Calculated properties

1. Sc3ZnS in Pm-3m: PBEsol K_0 80 GPa
2. Al5Rh3Ir2 in P4/mmm, #123: MACE-MPA-0 (machine-learned potential) E_f -1.0 eV/atom
3. CaIr2SiPb in I4mm, on the lattice of CaIr2SiGe: PBEsol (remark: without LO-TO splitting) ω_max(Γ) 484 cm⁻¹
4. NaKTeBr4Cl2 in C2, #5: PBEsol electron band mass 1.22 m_e
5. Pb4SiGe3 in P3m1, #156, -2.25% biaxial strain in the (10-10) plane: r²SCAN lowest zone-center optical phonon frequency (negative if imaginary) 21.62 cm⁻¹
6. 2H-SiC in P6_3mc, #186, +0.8% uniaxial strain along [1-100]: EDIP (force field) V/N 10 Å3/atom; vs measured: unstrained SiC (P63mc): volume 10.34 Å³/atom (diffraction)
7. KCuO in I4/mmm, -3% biaxial strain in the (001) plane: vdW-DF-cx calculated E_gap 1.3 eV
8. Sn2AsS in R-3m, #166, -3.6% uniaxial strain along [11-20]: HISS calculated E_gap 0.0 eV
9. CdSrS2O8 in R-3, #148: SevenNet-0 (machine-learned potential) Voigt–Reuss–Hill shear modulus 23.35 GPa, Hill-averaged Young's modulus 61.32 GPa, second-order elastic constant C11 93.51 GPa, second-order elastic constant C12 48.37 GPa, second-order elastic constant C13 38.26 GPa, second-order elastic constant C33 66.33 GPa
10. Al2MgTe4 in R-3m, #166: r2SCAN+D3(BJ) E_f -0.7 eV/atom
11. ScAcTeO6 in P312, #149, +2% uniaxial strain along [0001]: revTPSS V/N 15 Å3/atom
12. B2NAs in P-4m2, #115, -0.8% uniaxial strain along [001]: PBEsol+D3 calculated E_gap 0.0 eV
13. CdIrSr2 in Cm, #8: MACE-MPA-0 (machine-learned potential) (remark: without LO-TO splitting) ω_max(Γ) 167 cm⁻¹
14. Fr2TlGaCl6 in Fm-3m: r²SCAN harmonic mean of the directional hole effective masses 0.766 m_e
15. Al2PSb in R3m, #160: PBEsol (remark: without LO-TO splitting) ω_max(Γ) 427 cm⁻¹
16. In3Ga2AlP6 in P3m1: PET-MAD-S 1.6 (machine-learned potential) E_f -0.4 eV/atom